DFT results

compound; symmetry; case; method; remark; result; measured
wurtzite InAs; P6₃mc, hexagonal; -; GFN1-xTB (tight binding); -; minimum optical phonon frequency ω_min at the Γ point (imaginary modes negative) 15.30 1/cm; -
rock-salt SnSe; Fm-3m, cubic; -; WC; -; incompressibility 55 GPa; SnSe (Pnma): bulk modulus = 31 GPa (isothermal)
Ca₂GeO₄; P2₁/c, monoclinic; -; PBE+D3(BJ); -; conduction-band effective mass 0.44 m_0; -
Ti₅Mo₂C₃N₄; Cm, monoclinic; under biaxial strain of +1.5% in the (001) plane; PBEsol; -; calculated E_gap 0.00 eV; -
ZrHf₃O₈ (zirconium hafnium oxide); C222, orthorhombic; -; SevenNet-l3i5+D3(BJ) (machine-learned potential); without LO-TO splitting; highest phonon wavenumber at q = 0 (without LO–TO splitting) 797 1/cm; -
MgZnSn4O10; Amm2; -1% biaxial strain in the (001) plane; PET-OMat-S (machine-learned potential); -; cell volume per atom 13.4 Å^3/atom; -
cubic perovskite SrZrO₃; -; -; MACE-MPA-0 (machine-learned potential); -; relative energy vs. the Cmcm polymorph 47.05 meV per atom; -
Ga₃PAs₂; P3m1, trigonal; -; PBE0; -; calculated E_gap 2.56 eV; -